HSE06 run on SnCdCu2Te3S in Cm finished: theoretical smallest valence-to-conduction band separation at the same k-point = 0.73 eV
HSE06 run on Ca2ScSbN4 in P2/c finished: theoretical smallest valence-to-conduction band separation at the same k-point = 2.66 eV, theoretical band-gap energy (incl. SOC) = 2.66 eV
HSE06 run on Y2KSbTe2 in P-3m1 finished: theoretical smallest valence-to-conduction band separation at the same k-point = 2.02 eV, theoretical band-gap energy (incl. SOC) = 0.47 eV
HSE06 run on ZnMgSiO4 in Imma finished: theoretical smallest valence-to-conduction band separation at the same k-point = 5.19 eV
HSE06 run on Na3Ga3Te2O12 in P2 finished: theoretical smallest valence-to-conduction band separation at the same k-point = 4.35 eV
HSE06+D3 run on Sn2Lu2S5 in P-3m1 finished: theoretical smallest valence-to-conduction band separation at the same k-point = 0.92 eV, theoretical band-gap energy (incl. SOC) = 0.85 eV, theoretical density = 5.91 g/cm³, ΔE vs. competing phases = 138 meV/atom
HSE06 run on MgNaCs13Ge16 in P21/c finished: theoretical smallest valence-to-conduction band separation at the same k-point = 1.95 eV, theoretical band-gap energy (incl. SOC) = 1.88 eV
HSE06 run on Lu3As5O12 in P1 finished: theoretical smallest valence-to-conduction band separation at the same k-point = 5.03 eV, theoretical band-gap energy (incl. SOC) = 5.00 eV, theoretical density = 6.34 g/cm³, ΔE vs. competing phases = 27 meV/atom
r²SCAN+U run on λ-manganese dioxide finished: theoretical smallest valence-to-conduction band separation at the same k-point = 2.39 eV [measured: MnO2 (β, P42/mnm): band gap = 0.26 eV]
r²SCANh run on Sn2Cu2Ir3Zr3Sc2Sb3 in R3m finished: theoretical smallest valence-to-conduction band separation at the same k-point = 1.69 eV, theoretical density = 9.01 g/cm³
r²SCAN run on HfRu2Si in Fm-3m finished: theoretical smallest valence-to-conduction band separation at the same k-point = 0.42 eV
HSE06 run on SnBeLiPN4 in Pc finished: theoretical smallest valence-to-conduction band separation at the same k-point = 3.67 eV
HSE06 run on CdCa2SrO4 in I4/mmm finished: theoretical smallest valence-to-conduction band separation at the same k-point = 4.03 eV, theoretical band-gap energy (incl. SOC) = 3.38 eV, theoretical density = 4.95 g/cm³, ΔE vs. competing phases = 30 meV/atom
HSE06 run on gallium(III) sulfide in R-3m finished: theoretical smallest valence-to-conduction band separation at the same k-point = 1.36 eV [measured: Ga2S3 (α, monoclinic, Cc): optical gap = 3.44 eV]
HSE06 run on CaGe2O5 in Pbam finished: theoretical smallest valence-to-conduction band separation at the same k-point = 4.89 eV, theoretical band-gap energy (incl. SOC) = 4.89 eV, theoretical density = 5.07 g/cm³, ΔE vs. competing phases = 5 meV/atom [measured: CaGe2O5 (phase not stated): density = 4.86 g/cm³]
HSE06 run on ZnBa2S3 in Pnma finished: theoretical smallest valence-to-conduction band separation at the same k-point = 2.95 eV, theoretical density = 4.49 g/cm³, ΔE vs. competing phases = -7 meV/atom [measured: band gap = 3.18 eV (powder, optical absorption spectrum), density = 4.5 g/cm³ (orthorhombic, experimental)]
HSE06 run on RbNa2Bi3Te3S3 in C2/m finished: theoretical smallest valence-to-conduction band separation at the same k-point = 1.95 eV, theoretical band-gap energy (incl. SOC) = 1.11 eV
r²SCANh run on Ti3Cu2O7 in P-1 finished: theoretical smallest valence-to-conduction band separation at the same k-point = 2.08 eV, theoretical density = 4.34 g/cm³, ΔE vs. competing phases = 31 meV/atom
HSE06 run on CuGa3Te5 in P213 finished: theoretical smallest valence-to-conduction band separation at the same k-point = 1.64 eV
HSE06 run on GaMg2AgSe4 in Pmn21 finished: theoretical smallest valence-to-conduction band separation at the same k-point = 2.57 eV, theoretical band-gap energy (incl. SOC) = 2.48 eV
HSE06 run on SnGeClF3 in Aem2 finished: theoretical smallest valence-to-conduction band separation at the same k-point = 4.73 eV, theoretical band-gap energy (incl. SOC) = 4.50 eV
r²SCAN+U run on Mn3V2O8 in Cmce finished: theoretical smallest valence-to-conduction band separation at the same k-point = 2.06 eV
HSE06 run on Cd4PoTe3 in I-42m finished: theoretical smallest valence-to-conduction band separation at the same k-point = 1.20 eV
HSE06 run on W2BiLaO9 in C2/c finished: theoretical smallest valence-to-conduction band separation at the same k-point = 5.23 eV, theoretical band-gap energy (incl. SOC) = 4.82 eV
HSE06 run on Ca3GeS4 in Pmn21 finished: theoretical smallest valence-to-conduction band separation at the same k-point = 1.69 eV, theoretical band-gap energy (incl. SOC) = 1.68 eV, theoretical density = 2.89 g/cm³, ΔE vs. competing phases = 34 meV/atom
HSE06+D3 run on Cs8Li4Ga3AlAs8 in C2 finished: theoretical smallest valence-to-conduction band separation at the same k-point = 1.48 eV, theoretical band-gap energy (incl. SOC) = 1.34 eV, theoretical density = 5.03 g/cm³, ΔE vs. competing phases = 13 meV/atom
HSE06 run on Al3GaN4 in Pmn21 finished: theoretical smallest valence-to-conduction band separation at the same k-point = 4.96 eV [measured: Al0.75Ga0.25N (alloy, wurtzite, P63mc): band gap = 5.25 eV (film, 300 K, deep-UV photoluminescence)]
HSE06 run on MgK6O4 in P63mc finished: theoretical smallest valence-to-conduction band separation at the same k-point = 3.15 eV
r²SCAN+rVV10 run on TiIn2Ag2Te4 in P42/mcm finished: theoretical smallest valence-to-conduction band separation at the same k-point = 1.06 eV
HSE06 run on K2HgSiTe4 in I-42m finished: theoretical smallest valence-to-conduction band separation at the same k-point = 1.48 eV, theoretical band-gap energy (incl. SOC) = 1.23 eV
HSE06 run on LiAs3O8 in C2/c finished: theoretical smallest valence-to-conduction band separation at the same k-point = 3.33 eV, theoretical band-gap energy (incl. SOC) = 3.33 eV
HSE06 run on Al2MgCaLi2N4 in P-1 finished: theoretical smallest valence-to-conduction band separation at the same k-point = 4.39 eV